DFT results

Task: estimate the PBE result for HfGeN2O (Cc, monoclinic).
Answer: electron effective mass 0.68 electron masses

Q: What does PBE give for ZrAsPS6 (Pm)?
A: The electron effective mass is 0.75 electron masses.

Q: What does WC give for a two-dimensional crystal of WSSe (P-3m1, trigonal) (thickness of 4 layers)?
A: The electron effective mass is 0.54 electron masses.

Q: What does LDA give for tetragonal SrTiO3 (I4/mcm)?
A: The electron effective mass is 0.58 electron masses.
When it is measured, the electron mass is 1.5 m_e (single crystal, quantum oscillations).

Task: estimate the rev-vdW-DF2 result for Tl2AlInSe4 (I-42m).
Answer: electron effective mass 0.36 electron masses

Q: What does LDA give for Mg4Ge2SnSiN8 (P1, triclinic)?
A: The electron effective mass is 0.27 electron masses.

Q: What does PBE+D3(BJ) give for a two-dimensional crystal of InTe (indium monotelluride) (R3m, rhombohedral) (thickness of 2 layers) (remark: doubtful)?
A: The electron effective mass is 0.12 electron masses.

Q: What does optB88-vdW give for SnSi5 (Pm) (remark: doubtful: the gap is so narrow that the bands may be inverted)?
A: The electron effective mass is 0.29 electron masses.

Q: What does PBE+D3(BJ) give for W3MoSe5STe2 (Pm)?
A: The electron effective mass is 0.61 electron masses.

Task: estimate the PBEsol result for ordered Ga0.2Al0.8As (Imm2, orthorhombic) (remark: doubtful).
Answer: electron effective mass 0.32 electron masses

Q: What does PBE give for monoclinic InGaO3 (C2/m)?
A: The electron effective mass is 0.17 electron masses.

Q: What does revTPSS give for a two-dimensional crystal of ScGe2SbS5 (P3m1, trigonal) (1-layer)?
A: The electron effective mass is 0.97 electron masses.

Q: What does rVV10 give for ordered GeS0.5Se0.5 (Pmc21, orthorhombic) (remark: doubtful)?
A: The electron effective mass is 0.32 electron masses.

Q: What does revPBE give for InYSi2O7 (C2, monoclinic)?
A: The electron effective mass is 0.49 electron masses.

Task: estimate the r2SCAN+D3(BJ) result for 4H-CdI2 (P63mc).
Answer: electron effective mass 0.47 electron masses

Task: estimate the GLLB-SC result for Ge2SnSi3N8 (Pm, monoclinic).
Answer: electron effective mass 0.38 electron masses

Task: estimate the PBE+D3(BJ) result for a two-dimensional crystal of BiSbTe3 (P2/m, monoclinic) (thickness of 2 layers).
Answer: electron effective mass 0.09 electron masses

Q: What does PBE+D3 give for SnGeSi4O12 (C2)?
A: The electron effective mass is 0.66 electron masses.

Task: estimate the PBE result for HfCaO2F2 (R3m, rhombohedral) (remark: doubtful).
Answer: electron effective mass 1.58 electron masses

Task: estimate the PBEsol result for cubic cesium tin trichloride.
Answer: electron effective mass 0.14 electron masses

Q: What does PBEsol give for Li4SiGeO6 (Cm, monoclinic)?
A: The electron effective mass is 0.57 electron masses.

Q: What does PBE give for ScAl4InN6 (Cm)?
A: The electron effective mass is 0.72 electron masses.

Q: What does PBE give for LiAlO2 (P41212)?
A: The electron effective mass is 0.48 electron masses.

Q: What does PBEsol+D3(BJ) give for Mg3Cs3BrCl8 (Cm, monoclinic)?
A: The electron effective mass is 0.42 electron masses.